Comparing methods with experiment: volume

Na9Co2O7 (Pca21). Calculations give 13.09 Å³/atom with r2SCAN+U. Experiment gives 13.39 Å³/atom (diffraction).

vanadinite (Pb5V3O12Cl). Calculations give 16.33 Å³/atom with r2SCAN and 15.91 Å³/atom with r2SCAN+rVV10. Measurements give 15.98 Å³/atom (diffraction).

RbScS2 (R-3m). Calculations give 24.35 Å³/atom with r2SCAN, 24.32 Å³/atom with HSE06, 23.53 Å³/atom with WC, 22.64 Å³/atom with LDA, 24.64 Å³/atom with PBE, 23.49 Å³/atom with PBEsol, 23.49 Å³/atom with PET-OMAD-S (machine-learned potential) and 24 Å³/atom with r2SCAN+D3(BJ)-ATM. Measurements give 23.98 Å³/atom (293 K, diffraction).

In2Mo2O7(SeO3)2·H2O (C2/c). Calculations give 13.24 Å³/atom with r2SCAN. Measurements give 13.02 Å³/atom (293 K, diffraction).

C5H5N3OS (P21/c). Calculations give 10.85 Å³/atom with r2SCAN+rVV10. Measurements give 11.65 Å³/atom (298 K, diffraction).

Cs2UO2Br4 (P21/c). Calculations give 32.76 Å³/atom with r2SCAN+rVV10 and 34.68 Å³/atom with r2SCAN. Measurements give 33.64 Å³/atom (diffraction) and 33.03 Å³/atom (100 K, diffraction).

Eu3Rh8B6 (Fmmm). Calculations give 13.71 Å³/atom with r2SCAN and 14.07 Å³/atom with PBE+U. Experiment gives 13.71 Å³/atom (diffraction).

CH6LiN5O5 (P21/c). Calculations give 9.46 Å³/atom with r2SCAN+rVV10. In the lab it is 10.04 Å³/atom (200 K, diffraction).

C17H13F3O5S (P-1). Calculations give 9.806 Å³/atom with CHGNet 0.3.0+D3(BJ) (machine-learned potential) and 10.09 Å³/atom with rVV10. Experiment gives 10.85 Å³/atom (273 K, diffraction).

trirutile-type MgTa2O6. Calculations give 11.4 Å³/atom with r2SCAN, 11.75 Å³/atom with CHGNet 0.3.0 (machine-learned potential), 11.72 Å³/atom with PBE, 11.38 Å³/atom with HSE06, 11.4 Å³/atom with PBEsol, 11.33 Å³/atom with r2SCAN+D4, 11.09 Å³/atom with LDA and 11.76 Å³/atom with SevenNet-l3i5 (machine-learned potential). Experiment gives 11.38 Å³/atom (diffraction).

Li2ZnSnSe4 (Pc). Calculations give 23.36 Å³/atom with LDA, 24.78 Å³/atom with r2SCANh, 24.94 Å³/atom with PBE0, 25.58 Å³/atom with PBE, 24.89 Å³/atom with r2SCAN, 24.39 Å³/atom with PBEsol, 24.86 Å³/atom with HSE06 and 24.67 Å³/atom with SCAN. Experiment gives 24.45 Å³/atom (296 K, diffraction).

C5H6IN3O2 (P212121). Calculations give 11.91 Å³/atom with r2SCAN+rVV10, 12 Å³/atom with rVV10, 12.19 Å³/atom with HSE06+D3(BJ) and 12.06 Å³/atom with r2SCAN+D3(BJ). Measurements give 12.28 Å³/atom (173 K, diffraction).